Computed values

At the HSE06 level, a Si-on-Ga substitution (site 3 of 3) in Al4Ga3N7 in Cm, no. 8 (site fraction 1/6) shows a theoretical largest gap near E_F of 4.130 eV and a theoretical HOMO-LUMO gap of 0.000 eV.
At the revPBE0 level, K2S3Ti in C2/c, no. 15 shows a theoretical largest gap near E_F of 2.918 eV and a theoretical HOMO-LUMO gap of 2.918 eV.
According to GGA-PBEsol, a neutral Si-site vacancy in CaCu2S4Si in I-42m, no. 121 (32-atom supercell) (remark: doubtful: the moment doesn't fit the electron count, so bands are partly filled on this k-mesh) has a theoretical largest gap near E_F of 1.714 eV and a theoretical HOMO-LUMO gap of 0.000 eV.
At the DD-RSH-CAM level, an Ag-on-Ca substitution in CaO4W in P2/c, no. 13 (site fraction 1/4) (remark: doubtful) shows a theoretical largest gap near E_F of 3.188 eV.
At the LDA level, a Nb-on-Ta substitution in As2BaO11Ta2 in R-3m, no. 166 (doped with 25% niobium) shows a theoretical largest gap near E_F of 2.345 eV and a theoretical HOMO-LUMO gap of 2.345 eV.
At the HSE06 level, a Rh-on-Ta substitution in cubic perovskite KO3Ta (site fraction 1/8) shows a theoretical largest gap near E_F of 1.389 eV, a theoretical HOMO-LUMO gap of 0.741 eV, a total spin magnetic moment of the cell of 2 μB and a largest local magnetic moment (spin contribution) of 1.074 μB. When undoped KO3Ta (Pm-3m) is measured, the band gap is 3.42 eV.
According to WC, a Bi-on-W substitution (4-fold site) in La2O12W3 in C2/c, no. 15 (site fraction 1/6) has a theoretical largest gap near E_F of 1.690 eV and a theoretical HOMO-LUMO gap of 0.000 eV.
According to HSE06, a Zn-on-Mg substitution (site 1 of 2) in clinoenstatite-type GeMgO3 (site fraction 1/8) has a theoretical largest gap near E_F of 4.507 eV and a theoretical HOMO-LUMO gap of 4.507 eV. Measurements on undoped GeMgO3 (Pbca) find an optical gap of 5.68 eV (polycrystal, 295 K, diffuse reflectance).
According to PBE0, a neutral Al antisite on the Ga site (next to 2 As and 2 P) in Al4As6Ga3P in Cm, no. 8 (28-atom supercell) has a theoretical largest gap near E_F of 2.744 eV and a theoretical HOMO-LUMO gap of 2.744 eV.
According to HSE06, neutral interstitial Na in ClCuINa in P3m1, no. 156 (36-atom supercell) has a theoretical largest gap near E_F of 2.390 eV and a theoretical HOMO-LUMO gap of 0.000 eV.
At the RS-DDH level, a Hf-on-Zr substitution in double perovskite La2MgO6Zr (site fraction 1/4) shows a theoretical largest gap near E_F of 6.548 eV and a theoretical HOMO-LUMO gap of 6.548 eV.
At the HSE06 level, CuAu-ordered AlCuS2 shows a theoretical largest gap near E_F of 2.754 eV and a theoretical HOMO-LUMO gap of 2.754 eV. As measured, AlCuS2 (chalcopyrite) has a band gap of 3.5 eV (approximate).
At the DD-r2SCANH level, Cd4MnS4Se in I-4, no. 82 shows a theoretical largest gap near E_F of 2.057 eV, a theoretical HOMO-LUMO gap of 2.057 eV and a largest local magnetic moment (spin contribution) of 4.460 μB.
According to HSE06, Te substituting for Se (6-fold site) in ScAgSe2 in R3m (1 in 14) has a theoretical largest gap near E_F of 1.714 eV and a theoretical HOMO-LUMO gap of 1.714 eV.
At the GGA-PBEsol level, a Br-on-O substitution in rutile O2Ti (site fraction 1/32) (remark: doubtful: the moment doesn't fit the electron count, so bands are partly filled on this k-mesh) shows a theoretical largest gap near E_F of 1.793 eV and a theoretical HOMO-LUMO gap of 0.000 eV. Experimentally, undoped O2Ti (rutile, P42/mnm) has a band gap of 3.0 eV (direct).
According to LDA, a neutral Zn antisite on the S site in ordered ZnS0.25Se0.75 in P3m1, no. 156 (32-atom supercell) has a theoretical largest gap near E_F of 0.652 eV and a theoretical HOMO-LUMO gap of 0.000 eV.
At the evGW0@r2SCAN level, a neutral Te vacancy (site 4 of 6) in Cd2ZnTe3 in Pm (24-atom cell) shows a theoretical largest gap near E_F of 1.498 eV and a theoretical HOMO-LUMO gap of 1.498 eV.
At the DD-r2SCANH level, a neutral Li-site vacancy in LiO4RbW in I-4, no. 82 (28-atom supercell) shows a theoretical largest gap near E_F of 6.686 eV, a theoretical HOMO-LUMO gap of 1.363 eV, a total spin magnetic moment of the cell of 1 μB and a largest local magnetic moment (spin contribution) of 0.192 μB.
At the HSE06 level, ZnAl2Se4 in I41/amd shows a theoretical largest gap near E_F of 2.519 eV and a theoretical HOMO-LUMO gap of 2.519 eV. In the lab, ZnAl2Se4 (I-4) shows a band gap of 3.52 eV (13 K, optical energy gap).
At the GGA-PBEsol level, a Cl-on-O substitution in OPScSr in Pmc21, no. 26 (site fraction 1/8) shows a theoretical largest gap near E_F of 1.003 eV and a theoretical HOMO-LUMO gap of 0.000 eV.
At the r2SCAN+D4 level, a neutral Zn-site vacancy in CaHPZn in P63mc, no. 186 (32-atom supercell) shows a theoretical largest gap near E_F of 1.273 eV and a theoretical HOMO-LUMO gap of 0.000 eV.
At the r2SCAN0 level, a Te-on-Se substitution (site 3 of 3) in ordered WS1.4Se0.6 in Cm, no. 8 (site fraction 1/9) shows a theoretical largest gap near E_F of 2.307 eV and a theoretical HOMO-LUMO gap of 2.307 eV. When WS1.4Se0.6 (alloy, P63/mmc) is measured, the optical gap is 1.81 eV (1 layer, micro-photoluminescence peak).
According to r2SCAN+D3(BJ), a Te-on-Se substitution (next to 3 Bi) in Ba2Bi2Se5 in P-3m1, no. 164 (site fraction 1/20) has a theoretical largest gap near E_F of 0.734 eV and a theoretical HOMO-LUMO gap of 0.734 eV.
At the GGA-PBEsol level, As3Ga5Se3 in Pmm2, no. 25 shows a theoretical largest gap near E_F of 0.401 eV and a theoretical HOMO-LUMO gap of 0.401 eV. As measured, Ga2.5As1.5Se1.5 (alloy, sphalerite, F-43m) has a band gap of 1.6 eV (conductivity and Hall vs temperature).
According to r2SCAN+D3(BJ)-ATM, Ge2N2O in Cm has a theoretical largest gap near E_F of 3.406 eV and a theoretical HOMO-LUMO gap of 3.406 eV.
At the GGA-PBEsol level, a Pt-on-Mg substitution in trirutile MgO6Ta2 (site fraction 1/4) shows a theoretical largest gap near E_F of 0.681 eV and a theoretical HOMO-LUMO gap of 0.681 eV. In experiments on undoped MgO6Ta2 (P42/mnm), the band gap is 4.28 eV (absorption edge in optical transmission).
According to r2SCAN50, Cu2KNbSe4 in Pm, no. 6 has a theoretical largest gap near E_F of 4.755 eV and a theoretical HOMO-LUMO gap of 4.755 eV.
At the LAK level, a neutral F-site vacancy (site 1 of 2) in F6Ge2Pb in C2/m, no. 12 (36-atom supercell) (remark: doubtful) shows a theoretical largest gap near E_F of 1.405 eV.
According to HSE06, a Sc-on-Zr substitution (site 2 of 2) in Lu4O12Zr3 in P-1, no. 2 (site fraction 1/6) has a theoretical largest gap near E_F of 5.345 eV, a theoretical HOMO-LUMO gap of 0.397 eV, a total spin magnetic moment of the cell of 1 μB and a largest local magnetic moment (spin contribution) of 0.384 μB.
At the HSE06 level, BiNbO4 in C2/c, no. 15 shows a theoretical largest gap near E_F of 3.698 eV and a theoretical HOMO-LUMO gap of 3.698 eV. When BiNbO4 (phase not stated) is measured, the band gap is 2.6 eV.
According to r²SCAN, ordered In0.5Al0.5Se in Cc, no. 9 (remark: doubtful: it relaxed to a cell whose proportions differ from the given one's by over 8%) has a theoretical largest gap near E_F of 1.530 eV and a theoretical HOMO-LUMO gap of 1.530 eV.
According to HSE06+D3(BJ), Bi2Ca2Se5 in P-3m1, no. 164 has a theoretical largest gap near E_F of 1.287 eV and a theoretical HOMO-LUMO gap of 1.287 eV.